At the PBE level, MnLaAs [Amm2] shows a unit-cell parameter a of 4.211 Å, a unit cell dimension b of 4.299 Å and a cell length c of 7.522 Å. At the PBE level, Al10MoW [P312] shows a unit-cell parameter a of 4.910 Å, a cell length c of 8.882 Å, a mass density of 4.921 g/cc, a ⟨dNN⟩ of 2.753 Å, a shortest W–neighbor distance in the first coordination shell of 2.754 Å and a distance from tungsten to the furthest atom in its first coordination sphere of 2.835 Å. According to PBE, AlIn2Co2 [Cmce] has a unit-cell parameter a of 5.400 Å, a unit cell dimension b of 18.09 Å and a cell length c of 6.543 Å. As measured, unstrained Co3Ta (α, Cu3Au type, Pm-3m) has a density of 12.25 g/cm³ (X-ray density, metastable phase, X-ray diffraction). As measured, unstrained Co3Ta (R-3m) has a = 5.186, c = 18.87 Å (diffraction). According to PBE, Co3Ta [R-3m] (ε_[0001] = +1.5%, uniaxial) has a unit-cell parameter a of 5.136 Å, a cell length c of 19.02 Å, a mass density of 12.30 g/cc, a ⟨dNN⟩ of 2.494 Å, a shortest Co–neighbor distance in the first coordination shell of 2.432 Å and a distance from cobalt to the furthest atom in its first coordination sphere of 2.705 Å.